First-principles data

Pb5S4Te in I-4m2, no. 119 by PBEsol → V/N 36.9 Å^3/atom
MnP-type PtSi, (010) biaxial strain, ε = -0.75% by PBEsol → D(E) averaged from about 0.2 eV below to about 0.2 eV above EF 0.224 states/eV per atom, energy relative to the unstrained structure 1.128 meV/atom, average in-plane stress (tensile positive) -1.778 GPa
alpha-GeSe, (100) biaxial strain, ε = +2% by GW (G0W0 from PBE) → calculated direct band gap 1.335 eV [expt.: unstrained GeSe (orthorhombic layered, Pnma): smallest direct gap = 1.21 eV (300 K, photoreflectance)]
ilmenite-type MgGeO3 in R-3, no. 148, lattice parameters set to MgTiO3 values by LDA → bulk modulus B0 157 GPa [expt.: unstrained MgGeO3 (ilmenite, R-3): bulk modulus = 195 GPa (diamond-anvil powder XRD)]
BaSrNiAsO6 in I-4m2, no. 119 by PBE (remark: doubtful) → D(E) averaged from about 0.4 eV below to about 0.4 eV above EF 0.390 states/eV per atom
In6PAs5 in P3m1, no. 156 by PET-OMat-S (machine-learned potential) → lowest zone-center optical phonon frequency (negative if imaginary) 28.45 cm⁻¹
CdZnS2 in R3m, +3.38% shear strain between [11-20] and [1-100] by PBE → calculated direct band gap 1.198 eV
demicheleite-(Br) (BiSBr) in Pnma, no. 62, (100) biaxial strain, ε = +3% by PBE+D3 → energy relative to the unstrained structure 8.176 meV/atom, average in-plane stress (tensile positive) 1.429 GPa
Ti3NbSi8 in Amm2, no. 38 by PBE → D(E) averaged from about 0.4 eV below to about 0.4 eV above EF 0.346 states/eV per atom
Sr2BiTaO6 in P4/mmm, no. 123 by MACE-MPA-0 (machine-learned potential) → V/N 15.6 Å^3/atom
Si4C3Ge in Amm2, -2% uniaxial strain along [001] by PBEsol → V/N 12.5 Å^3/atom
GeSi2N4 in P21/m, no. 11 by LDA → unit-cell edge length a 7.691 Å, cell length b 2.946 Å, lattice constant c 7.722 Å, theoretical density 4.036 g/cc, ⟨dNN⟩ 1.737 Å, β angle of the conventional unit cell 119.6 °
Y2Ru3Ni in R-3m, no. 166, (11-20) biaxial strain, ε = +3% by RPBE → D(E) averaged from about 0.2 eV below to about 0.2 eV above EF 0.806 states/eV per atom
half-Heusler TiCoSb in F-43m by MACE-MPA-0 (machine-learned potential) → V/N 17.0 Å^3/atom
SnSi3O8 in C2, no. 5 by rigid-ion Morse (force field) → bulk modulus B0 10 GPa
rocksalt YN in Fm-3m, no. 225 by RPBE → calculated band gap 0.26 eV [expt.: band gap = 1.5 eV]